* BaCuSF (space group P4/nmm): SevenNet-0 (machine-learned potential) volume 19.5 Å³ per atom
* ordered Li2Mg0.5Cd0.5CoN2 (space group #6): LDA (remark: not the ground state) volume 9.5 Å³ per atom
* SbS2 (space group #12): rVV10 volume 24.3 Å³ per atom
* NiV2O6 (space group C2/c): PBEsol volume 12.7 Å³ per atom [expt.: NiV2O6 (P-1): volume = 10.88 Å³/atom (diffraction)]
* wolframite-type GaNbO4: HSE06 volume 10.6 Å³ per atom [expt.: GaNbO4 (C2): volume = 12.59 Å³/atom (diffraction)]
* ordered Ba0.5Sr0.5TaNO2 (space group #8): r²SCAN volume 13.6 Å³ per atom
* KAlSe2 (space group C2/c): PBEsol volume 29.3 Å³ per atom
* Lu6Al2N (space group #225): HSE06 volume 22.8 Å³ per atom